Benchmark for C2H10N2O8P2Zn2 (C2/c)

### Volume
| source | value | notes |
|---|---|---|
| measured | 9.42 Å³/atom | 293 K, diffraction |
| r2SCAN+rVV10 | 9.03 Å³/atom | calculated |